First-principles data

Compound, Space group, System, Functional, Remark, Result, experiment
orthorhombic cobalt monosilicide, Pnma, -, r2SCAN meta-GGA, -, theoretical density 6.366 g/cm3; avg. NN distance rNN 2.265 Å; cell parameter a 5.249 Å; unit-cell edge length b 2.892 Å; lattice parameter c 5.981 Å; Co–neighbour distance averaged over the 10 closest atoms 2.481 Å, CoSi (P213): density = 6.56 g/cm³ (300 K)
tetragonal BaPtGaGe₂, I4mm, -, r2SCAN meta-GGA, -, atomic volume 21.7 A^3/atom, -
BaSrCd2Bi2H2, P4mm, 1 + 1 superlattice, PBEsol+D3(BJ), -, ΔHf -0.60 eV per atom, -
tetragonal ZrTiNb₄Cd₂, P-4m2, "(1,1) superlattice", SevenNet-l3i5 (machine-learned potential), -, atomic volume 19.3 A^3/atom, -
hexagonal V₂CoNiSi₂, P-6m2, "(1,1) superlattice", DFT-LDA, doubtful: it includes the strain energy of another functional's geometry, ΔHf -0.57 eV per atom, -
Po2Bi2S, -, "sheet, two layers, parallel, Po over S", rev-vdW-DF2, -, E_vac − E_VBM 4.99 eV, -
rhombohedral CdZn₅Se₃S₃, R3, "(1,1) superlattice", DFT-LDA, -, CBM effective mass 0.11 m0, -
LaCl2I, P21/m, -, DFT (PBEsol), doubtful, hole eff. mass (directional harmonic avg.) 1.272 m0, -
tetragonal Mn₂Rh₂Co₂AlGa, P-4m2, "(1,1) superlattice", DFT (PBEsol), -, Voigt–Reuss–Hill shear modulus 98.50 GPa; E_VRH 256.0 GPa; Poisson's ratio (Hill) 0.299; polycrystalline longitudinal elastic wave velocity vl 6.199 km/s; transverse elastic wave velocity in the polycrystal 3.317 km/s; Debye temperature from elastic constants 477.9 K, -
tetragonal Mg₂Cd₂CoCu₃, P4/mmm, "(2,2) superlattice", DFT (PBEsol), -, ΔHf 0.07 eV per atom, -
cadmium bromide, -, two-dimensional structure, DFT-LDA, -, E_vac − E_VBM 7.27 eV, -
T-yttrium tantalate, -, -, DFT (PBEsol), -, atomic volume 12.1 A^3/atom, YTaO4 (P2/c): volume = 12.25 Å³/atom (diffraction)